First-principles data

## In2Ti2O7 in Fd-3m, (311) surface
r2SCAN results
remark: perhaps lowered by a distortion
surface energy: 1.12 J/m²

## Li4CrO5 in P-1
HSE06 results
theoretical E_g^dir: 2.57 eV

## CuAuGa₂O₄ in P-6m2, No. 187
r2SCAN results
volume: 11.5 Å³/atom

## ScIn3S6 in I41/amd, elements: metals
r2SCAN+rVV10 results
lowest E_f (antisite pair): -0.05 eV

## Cr₂GaC MAX phase in P6₃/mmc, No. 194
PBEsol results
formation enthalpy: -0.20 eV/atom

## CdSiAsP in I2₁2₁2₁, No. 24
HSE06 results
theoretical E_g^dir: 1.83 eV

## La₄ZnTe₃ in Pm-3m, No. 221
r2SCAN+rVV10 results
incompressibility: 57 GPa

## K₂MgHfO₄ in P2/m, No. 10
r2SCAN results
G: 64 GPa
modulus of elasticity in tension: 160 GPa

## YTh₂ in P-3m1, No. 164
r2SCAN+D4 results
volume: 32.1 Å³/atom

## Ca₃Al₂O₆ in R3, No. 146
HSE06 results
theoretical bandgap energy: 5.14 eV

## α-GeS
r2SCAN+rVV10 results
theoretical E_g^dir: 1.29 eV
measured: smallest direct gap 1.59 eV (single crystal, 295 K, photoreflectance)

## PdSnSe₂ in Pmn2₁, No. 31, (010) face
r2SCAN+rVV10 results
surface energy: 0.53 J/m²